{"compound": "FeNbSe4", "space_group": "P2/m", "system": "at 2 GPa", "method": "rev-vdW-DF2", "calculated E_g [eV]": 0.00}
{"compound": "Ge2SiC", "space_group": "P-4m2", "system": "+2% biaxial strain in the (001) plane", "method": "revPBE+D3(BJ)", "calculated E_g [eV]": 0.00}
{"compound": "Ga", "space_group": "Cmce", "system": "-1% uniaxial strain along [010]", "experiment": "unstrained Ga (Cmce): band gap = 0 eV (a metal, no gap)", "method": "GGA-PBEsol", "calculated E_g [eV]": 0.00}
{"compound": "Zn2GaAl3O8", "space_group": "Cm, no. 8", "method": "mBJ", "calculated E_g [eV]": 4.01}
{"compound": "Ge3SiO8", "space_group": "C2/m, no. 12", "system": "-2.4% strain applied along the [001] axis", "method": "GLLB-SC", "calculated E_g [eV]": 4.59}
{"compound": "selenium", "space_group": "P3_121, no. 152", "system": "+2% isotropic strain within the (0001) plane", "experiment": "unstrained Se (P3121): band gap = 1.8 eV (0 K)", "method": "PBE+D3(BJ)", "calculated E_g [eV]": 0.62}
{"compound": "B4 magnesium oxide", "system": "+3.38% shear deformation between [1-100] and [11-20]", "experiment": "unstrained MgO (Fm-3m): band gap = 7.77 eV", "method": "WC", "calculated E_g [eV]": 3.37}
{"compound": "cuprous oxide", "space_group": "R-3m, no. 166", "experiment": "Cu2O (phase not stated): band gap = 2.0 eV (direct, approximate value)", "method": "HSE", "calculated E_g [eV]": 2.66}
{"compound": "Cd3STe2", "space_group": "Cm, no. 8", "method": "r²SCAN", "calculated E_g [eV]": 0.71}
{"compound": "Al2SeS", "space_group": "P-6m2, no. 187", "method": "GW (G0W0@PBE)", "calculated E_g [eV]": 2.12}
{"compound": "In2PAs", "space_group": "Pmn2_1, no. 31", "system": "+2.25% shear deformation between [010] and [001]", "method": "HSE", "calculated E_g [eV]": 0.90}
{"compound": "SbGa4As5", "space_group": "I-4, no. 82", "method": "revTPSS", "remark": "doubtful: the gap is so narrow that the bands may be crossed or inverted", "calculated E_g [eV]": 0.05}
{"compound": "BeCd3S2Se2", "space_group": "P3m1, no. 156", "method": "GGA-PBEsol", "calculated E_g [eV]": 0.84}
{"compound": "TlSe-type TlInTe2", "space_group": "I4/mcm", "experiment": "band gap = 0.86 eV (indirect)", "method": "DFT-LDA", "remark": "doubtful: the gap is so narrow that the bands may be crossed or inverted", "calculated E_g [eV]": 0.09}
{"compound": "Tl2As2SnS6", "space_group": "P-3", "system": "+2.4% biaxial strain in the (0001) plane, other dimensions held", "experiment": "unstrained Tl2As2SnS6 (P-3): band gap = 1.68 eV (powder, diffuse reflectance)", "method": "HSE06@PBE", "calculated E_g [eV]": 1.35}
{"compound": "NaCuSe", "space_group": "P4/nmm", "system": "+2.4% biaxial strain in the (110) plane, other dimensions held", "method": "GGA-PBE", "calculated E_g [eV]": 0.00}